First-principles data

Q: What does HSEsol give for Cd16Zn15InNTe31 (Cm)?
A: The volume per atom is 30.3 Å^3/atom.

Task: estimate the DFT-r2SCAN result for SnCrNaO<sub>4</sub> (Pmc2<sub>1</sub>).
Answer: volume per atom 11.0 Å^3/atom

Q: What does DFT-r2SCAN give for VBO<sub>4</sub> (P2<sub>1</sub>)?
A: The volume per atom is 14.0 Å^3/atom.

Q: What does DFT-r2SCAN give for NaLiBa2B12Se2 (C2221)?
A: The volume per atom is 13.9 Å^3/atom.

Task: estimate the DFT-r2SCAN result for Al<sub>2</sub>Sr<sub>3</sub>Li<sub>2</sub>ON<sub>4</sub> (P2<sub>1</sub>/c).
Answer: volume per atom 13.5 Å^3/atom

Task: estimate the DFT-r2SCAN result for Ta<sub>4</sub>Cu<sub>2</sub>NaO<sub>12</sub> (Immm).
Answer: volume per atom 11.5 Å^3/atom

Experimentally, Al2Mn3Si3O12 (Ia-3d) has a volume of 9.79 Å³/atom (261 K, diffraction).
Q: What does r²SCAN+U give for spessartine (Al<sub>2</sub>Mn<sub>3</sub>Si<sub>3</sub>O<sub>12</sub>)?
A: The volume per atom is 9.8 Å^3/atom.

Task: estimate the DFT-r2SCAN result for PtSc6Cl10 (platinum scandium chloride) (P-1, triclinic).
Answer: volume per atom 24.2 Å^3/atom

Task: estimate the DFT (LDA) result for Hf<sub>12</sub>PbGe<sub>4</sub>C<sub>6</sub>Bi (P-6).
Answer: volume per atom 15.8 Å^3/atom

When VB2 (P6/mmm) is measured, the volume is 7.82 Å³/atom (diffraction).
Task: estimate the DFT-r2SCAN result for VB<sub>2</sub> (I4<sub>1</sub>/amd).
Answer: volume per atom 7.8 Å^3/atom

Q: What does DFT-r2SCAN give for fergusonite NbHoO<sub>4</sub>?
A: The volume per atom is 12.1 Å^3/atom.

Task: estimate the DFT (LDA) result for Ir2Pt2Zn (R-3m).
Answer: volume per atom 14.0 Å^3/atom

Measurements on EuTl3 (Pm-3m) find a volume of 26.26 Å³/atom (diffraction).
Task: estimate the DFT-r2SCAN result for EuTl3 (P63/mmc).
Answer: volume per atom 28.5 Å^3/atom

Q: What does DFT-r2SCAN give for Y<sub>2</sub>Ba<sub>3</sub>O<sub>5</sub>Cl<sub>2</sub> (I4/mmm)?
A: The volume per atom is 20.3 Å^3/atom.

Task: estimate the DFT-r2SCAN result for CdZn (P-6m2).
Answer: volume per atom 18.2 Å^3/atom

Task: estimate the r²SCAN+rVV10 result for ordered Cs<sub>0.25</sub>Rb<sub>0.75</sub>CdCl<sub>3</sub> (Pm).
Answer: volume per atom 27.2 Å^3/atom

Task: estimate the DFT-r2SCAN result for NbBe3 (P63/mmc).
Answer: volume per atom 10.6 Å^3/atom

Q: What does DFT-r2SCAN give for Ga<sub>2</sub>Pt<sub>3</sub>La (P6/mmm)?
A: The volume per atom is 18.3 Å^3/atom.

Task: estimate the DFT-r2SCAN result for RuIr4Pd2Hg3Ga6 (Pmmm).
Answer: volume per atom 15.6 Å^3/atom

Q: What does DFT-r2SCAN give for Co2NiIr (Cmcm)?
A: The volume per atom is 11.7 Å^3/atom.

Task: estimate the DFT-r2SCAN result for Tl<sub>2</sub>Zr<sub>3</sub>B<sub>4</sub> (C2/m).
Answer: volume per atom 14.8 Å^3/atom

Task: estimate the DFT-r2SCAN result for ZrAgRbSeS<sub>2</sub> (Cmcm).
Answer: volume per atom 25.4 Å^3/atom

Experiment gives CrSrO4 (P21/c) a volume of 14.26 Å³/atom (diffraction).
Task: estimate the r²SCAN+rVV10 result for CrSrO<sub>4</sub> (Ia-3d).
Answer: volume per atom 14.9 Å^3/atom

Q: What does DFT-r2SCAN give for PtPd<sub>2</sub>Rh<sub>4</sub> (R-3m)?
A: The volume per atom is 14.3 Å^3/atom.

Task: estimate the DFT-PBEsol result for Au<sub>4</sub>Ca<sub>2</sub>K (I4/mmm).
Answer: volume per atom 23.8 Å^3/atom

Experiment gives CdKF3 (Pnma) a volume of 16.13 Å³/atom (diffraction).
Task: estimate the r²SCAN+rVV10 result for CdKF<sub>3</sub> (Pnma).
Answer: volume per atom 14.9 Å^3/atom

Q: What does DFT-r2SCAN give for Al<sub>2</sub>Zn<sub>4</sub>AgLiO<sub>8</sub> (P2<sub>1</sub>/c)?
A: The volume per atom is 11.7 Å^3/atom.

Q: What does DFT-r2SCAN give for CrFeCa<sub>6</sub>N<sub>6</sub> (Amm2)?
A: The volume per atom is 15.3 Å^3/atom.

Task: estimate the r²SCAN+rVV10 result for CuGeAsTe (C2/m).
Answer: volume per atom 24.1 Å^3/atom

Q: What does DFT-r2SCAN give for NiCaO<sub>3</sub> (Pnma)?
A: The volume per atom is 11.0 Å^3/atom.

In the lab, NbSe2 (P63/mmc) shows a volume of 21.44 Å³/atom (diffraction).
Task: estimate the r²SCAN+rVV10 result for 2H-NbSe<sub>2</sub>.
Answer: volume per atom 22.3 Å^3/atom

Q: What does DFT-r2SCAN give for TiHgTe<sub>2</sub> (P6<sub>3</sub>/mmc)?
A: The volume per atom is 33.2 Å^3/atom.